Simulation summary

Within r2SCAN, Ho4PtSi3 (holmium platinum silicide) [Pmm2, #25] is found to have a r2SCAN electron-phonon resistivity at 300 K in the lowest-resistivity direction of 33.68 μΩ cm.
Within r2SCAN, Hf4BN2 [Cmcm, #63] is found to have a r2SCAN electron-phonon resistivity at 300 K in the lowest-resistivity direction of 38.65 μΩ cm.
Hf3CAs [Cmcm] was studied in r2SCAN, where its r2SCAN electron-phonon resistivity at 300 K in the lowest-resistivity direction equals 20.16 μΩ cm.
Within r2SCAN, Hf2Zn intermetallic [I4/mmm, #139] is found to have a r2SCAN electron-phonon resistivity at 300 K in the lowest-resistivity direction of 26.26 μΩ cm.
Within r2SCAN, Th2AsN2 [P-3m1, #164] is found to have a r2SCAN electron-phonon resistivity at 300 K in the lowest-resistivity direction of 181.65 μΩ cm.
Tb2PtGa4Si2 [I4/mmm] was studied in r2SCAN, where its r2SCAN electron-phonon resistivity at 300 K in the lowest-resistivity direction equals 26.00 μΩ cm.
CaIrSi3 (calcium iridium silicide) [I4mm, #107] was studied in r2SCAN, where its r2SCAN electron-phonon resistivity at 300 K in the lowest-resistivity direction equals 27.97 μΩ cm, its resistivity anisotropy ρ_max/ρ_min (r2SCAN) equals 1.30, its ρph(77 K) from Ziman's formula with r2SCAN equals 4.25 μΩ cm, its r2SCAN phonon-limited TCR at 300 K equals 0.383 % per K, its electron transport lifetime τtr at 300 K (Drude model, r2SCAN) equals 7.4 fs and its unscreened plasma frequency ωp from the r²SCAN functional equals 4.46 eV.
Within r2SCAN, Sc3IrAl3Ge2 [P-62m] is found to have a r2SCAN electron-phonon resistivity at 300 K in the lowest-resistivity direction of 38.37 μΩ cm.
Within r2SCAN, TmNiGe2 (thulium nickel germanide) [Cmcm, #63] is found to have a r2SCAN electron-phonon resistivity at 300 K in the lowest-resistivity direction of 22.22 μΩ cm.
Within r2SCAN, Nd3CuGa3 intermetallic [C2/m, #12] is found to have a r2SCAN electron-phonon resistivity at 300 K in the lowest-resistivity direction of 108.60 μΩ cm.
Within r2SCAN, Sc12Ni5Al intermetallic [Immm, #71] is found to have a r2SCAN electron-phonon resistivity at 300 K in the lowest-resistivity direction of 128.91 μΩ cm.
Y3As2Te [P-3m1, #164] was studied in r2SCAN, where its r2SCAN electron-phonon resistivity at 300 K in the lowest-resistivity direction equals 15.47 μΩ cm.
Within r2SCAN, Ca2Zn2Si3 [Cmcm] is found to have a r2SCAN electron-phonon resistivity at 300 K in the lowest-resistivity direction of 45.52 μΩ cm.
Within r2SCAN, Ti2CN [R-3m, #166] is found to have a r2SCAN electron-phonon resistivity at 300 K in the lowest-resistivity direction of 12.73 μΩ cm, a resistivity anisotropy ρ_max/ρ_min (r2SCAN) of 1.06, a ρph(77 K) from Ziman's formula with r2SCAN of 0.59 μΩ cm, a r2SCAN phonon-limited TCR at 300 K of 0.498 % per K, an electron transport lifetime τtr at 300 K (Drude model, r2SCAN) of 9.4 fs and an unscreened plasma frequency ωp from the r²SCAN functional of 6.33 eV.
ThIr2Si2 (thorium iridium silicide) [P4/nmm, #129] was studied in r2SCAN, where its r2SCAN electron-phonon resistivity at 300 K in the lowest-resistivity direction equals 39.50 μΩ cm.
Within r2SCAN, YAu intermetallic [Cmcm, #63] is found to have a r2SCAN electron-phonon resistivity at 300 K in the lowest-resistivity direction of 24.40 μΩ cm.
Within r2SCAN, Sr2Pt2Cu [Immm] is found to have a r2SCAN electron-phonon resistivity at 300 K in the lowest-resistivity direction of 8.63 μΩ cm, a resistivity anisotropy ρ_max/ρ_min (r2SCAN) of 2.53, a ρph(77 K) from Ziman's formula with r2SCAN of 2.68 μΩ cm, a r2SCAN phonon-limited TCR at 300 K of 0.344 % per K, an electron transport lifetime τtr at 300 K (Drude model, r2SCAN) of 22.0 fs and an unscreened plasma frequency ωp from the r²SCAN functional of 4.17 eV.
Within r2SCAN, NaBa4Cd3 intermetallic [Pmmm, #47] is found to have a r2SCAN electron-phonon resistivity at 300 K in the lowest-resistivity direction of 47.06 μΩ cm.
Within r2SCAN, CaRhCu intermetallic [Imma, #74] is found to have a r2SCAN electron-phonon resistivity at 300 K in the lowest-resistivity direction of 21.21 μΩ cm.
NdAg8Zn4 intermetallic [I4/mmm, #139] was studied in r2SCAN, where its r2SCAN electron-phonon resistivity at 300 K in the lowest-resistivity direction equals 15.24 μΩ cm.
Within r2SCAN, Sc3Ga3Al intermetallic [Cmcm, #63] is found to have a r2SCAN electron-phonon resistivity at 300 K in the lowest-resistivity direction of 32.13 μΩ cm, a resistivity anisotropy ρ_max/ρ_min (r2SCAN) of 3.08, an electron-phonon resistivity at 77 K in the Ziman approximation of 7.88 μΩ cm, a r2SCAN phonon-limited TCR at 300 K of 0.366 % per K, an electron transport lifetime τtr at 300 K (Drude model, r2SCAN) of 12.0 fs and an unscreened plasma frequency ωp from the r²SCAN functional of 2.75 eV.
rock-salt HfN [Fm-3m] was studied in r2SCAN, where its r2SCAN electron-phonon resistivity at 300 K in the lowest-resistivity direction equals 15.64 μΩ cm, its resistivity anisotropy ρ_max/ρ_min (r2SCAN) equals 1.00, its ρph(77 K) from Ziman's formula with r2SCAN equals 2.25 μΩ cm, its r2SCAN phonon-limited TCR at 300 K equals 0.399 % per K, its electron transport lifetime τtr at 300 K (Drude model, r2SCAN) equals 3.6 fs and its unscreened plasma frequency ωp from the r²SCAN functional equals 9.32 eV. Experimentally, HfN (Fm-3m) has a plasma energy of 8.01 eV (film, 295 K, Drude-Lorentz fit to published optical spectra).
Within r2SCAN, LiPd6Te [I4/mmm] is found to have a r2SCAN electron-phonon resistivity at 300 K in the lowest-resistivity direction of 10.74 μΩ cm.
Zr6ZnBi2 intermetallic [P-62m, #189] was studied in r2SCAN, where its r2SCAN electron-phonon resistivity at 300 K in the lowest-resistivity direction equals 21.24 μΩ cm.